Calculated properties

| Crystal | Space group | Case | Theory | Remark | Result | measured |
|---|---|---|---|---|---|---|
| KLiTe | P4/nmm, tetragonal | -1% biaxial strain in the (001) plane | DFT-PBE | - | strain-induced change in total energy 0.878 meV per atom; average in-plane stress (tensile positive) -0.370 GPa | - |
| Sb2S3 | - | sheet, on the lattice of Sb2Se3 | PBE+D3(BJ) | - | computed band gap 0.79 eV | - |
| FeNiB2 | Amm2, orthorhombic | -2.4% biaxial strain in the (001) plane | MACE-MPA-0 (machine-learned potential) | - | V/N 7.6 A^3/atom | - |
| HgFe2As4O14 | P-1 | - | PBE+U | - | net magnetic moment μ 0.00 μB per atom | - |
| cesium calcium bromide (CsCaBr3) | P6_3/mmc, hexagonal | - | DFT-PBEsol | - | ρ_calc 3.771 g/cm3; avg. NN distance r_NN 3.056 angstrom; unit cell dimension a 7.710 angstrom; unit cell dimension c 7.060 angstrom; average distance from the Ca site to its 6 nearest neighbors 2.856 angstrom | CsCaBr3 (Pm-3m): density 3.72 g/cm³ (Eu2+-doped) |
| ScGaN2 | P4/mmm, tetragonal | - | DFT-PBEsol | - | unit cell dimension a 3.082 angstrom; unit cell dimension c 4.391 angstrom; ρ_calc 5.681 g/cm3; avg. NN distance r_NN 2.179 angstrom | - |
| niobium iron antimonide half-Heusler | - | - | DFT-r2SCAN | - | C44 71.72 GPa; VRH Poisson's ratio 0.288; longitudinal wave velocity of the polycrystalline aggregate 5.874 km/s; transverse acoustic velocity v_T in polycrystalline form 3.205 km/s; elastic Debye temperature θ_D 411.3 K | Debye temperature 375 K (polycrystal, calorimetric, C/T vs T² fit below 11 K) |
| FeB-type titanium monosilicide | - | +1.5% uniaxial strain along [100] | DFT-PBEsol | - | unit cell dimension a 6.551 angstrom; b-axis length 3.601 angstrom; unit cell dimension c 4.952 angstrom; ρ_calc 4.318 g/cm3; avg. NN distance r_NN 2.465 angstrom; shortest Si nearest-neighbour distance 2.388 angstrom | TiSi (Pnma): a = 6.55, b = 3.64, c = 4.99 Å (published cell of synthetic TiSi, on the paper's own axes); unstrained TiSi (Pnma): density 4.21 g/cm³ (X-ray) |
| AuGaTe2 | I4_1/amd, tetragonal | - | DFT-PBEsol | doubtful: it includes the strain energy of another functional's geometry | energy relative to the ordered P4/nmm structure -5.019 meV per atom | - |
| Y2InGaSe6 | P-6m2, hexagonal | - | DFT-HSE06 | - | computed band gap 0.32 eV | - |
| BaCa3O4 | C2/m, monoclinic | - | revTPSS | - | hole conductivity effective mass (directional harmonic mean) 0.931 m₀ | - |
| Sn2Ge2SeSTe2 | Pm, monoclinic | +3% biaxial strain in the (001) plane | rev-vdW-DF2 | - | computed band gap 0.26 eV | - |
| PdIrGe | P63/mmc | at 4 GPa | DFT-PBEsol | - | volumetric strain -1.608 % | - |
| VMoAs2 | P3m1, trigonal | - | DFT (LDA) | - | formation energy per atom -0.41 eV per atom | - |
| PbMgFeH6 | F-43m, cubic | - | SevenNet-0 (machine-learned potential) | - | min. optical phonon freq. at Γ (imag. as negative) -564.9 cm^-1 | - |
| delafossite LuAgO2 | R-3m, rhombohedral | - | MACE-MPA-0 (machine-learned potential) | - | V/N 15.9 A^3/atom | - |